Simulation summary

| Compound | Symmetry | Case | Method | Remark | Result | measured |
|---|---|---|---|---|---|---|
| nickel monoaluminide | No. 198 | - | PET-OMAD-S (machine-learned potential) | - | shear modulus (Hill average) 78.56 GPa; Young's modulus (Hill average) 201.3 GPa; elastic constant C11 279.8 GPa; elastic constant C12 90.29 GPa; elastic constant C44 69.30 GPa; Poisson's ratio (Hill average) 0.281 | NiAl (Pm-3m): shear modulus 70 GPa (single crystal, aggregate average of measured single-crystal constants); NiAl (Pm-3m): Young's modulus 183.1 GPa (ultrasonic pulse-echo), Poisson's ratio 0.318 (ultrasonic pulse-echo) |
| Pt2 W1 | No. 139 | - | MACE-MPA-0 (machine-learned potential) | - | volume 15.9 Å³/atom | - |
| Cu1 Pd1 Sc2 | No. 123 | - | vdW-DF-cx | - | density of states within about 0.2 eV of the Fermi level 0.777 states/eV per atom; mean Fermi velocity 4.678 10⁵ m/s | - |
| MgLa3Y2 | P4/mmm | - | r2SCAN meta-GGA | doubtful: it relaxed to a cell whose proportions differ from the given one's by over 8% | density of states within about 0.2 eV of the Fermi level 1.408 states/eV per atom | - |
| Ca1 Ni1 Rh1 | No. 74 | - | DFT (PBEsol) | - | phonon-limited resistivity at 300 K 19.4 μΩ cm | - |
| Au1 Ba1 O2 | No. 12 | - | r2SCAN meta-GGA | - | mean distance to the nearest neighbour 2.196 Å; lattice constant a 7.343 Å; lattice constant b 10.18 Å; lattice constant c 3.866 Å; β of the conventional cell 90.20 °; mean distance from the Ba site to its 6 nearest neighbours 2.728 Å | - |
| RbNaLi2Te2 | P4mm | - | r2SCAN meta-GGA | - | computed smallest direct gap 2.460 eV | - |
| B1 Ga1 In1 P3 | No. 156 | -2% [0001] uniaxial strain | DFT (PBEsol) | without LO-TO splitting | top optical phonon 742 cm-1 | - |
| Mg3BN3 | P63/mmc | -0.75% biaxial strain in the (0001) plane | DFT (PBEsol) | without LO-TO splitting | top optical phonon 1818 cm-1 | - |
| magnesium oxide | - | - | BEEF-vdW | - | computed band gap 4.64 eV | band gap 7.67 eV (ground-state structure, not zinc-blende; at Γ) |
| Pt1 Rh1 V2 | No. 123 | - | r²SCAN+SOC | - | density of states within about 0.4 eV of the Fermi level 0.845 states/eV per atom | - |
| Hf1 S1 Te5 Ti1 Zr1 | No. 1 | - | r²SCAN+rVV10 | doubtful: it includes the strain energy of another functional's geometry | energy of mixing from HfZrTiS6 and HfZrTiTe6 in the P312 structure 11.19 meV/atom | - |
| Ba1 La1 O6 Ru1 Sr1 | No. 146 | - | HSE06 hybrid DFT | not the ground state | lowest optical phonon at the zone centre (negative if imaginary) 83.44 cm⁻¹ | - |
| Na1 Sc1 Se1 Te1 | No. 160 | - | PET-MAD-S 1.6+D3(BJ) (machine-learned potential) | - | volume 25.1 Å³/atom | - |
| YTaN2O | Ima2 | - | r2SCAN meta-GGA | - | mean electron mass 0.54 m_e | - |
| Ba2 S1 Se2 | No. 2 | - | DFT (PBEsol) | doubtful: the cell and its end members may not have kept one structure | energy of mixing from Ba2Se3 and Ba2S3 in the P-1 structure 30.69 meV/atom | - |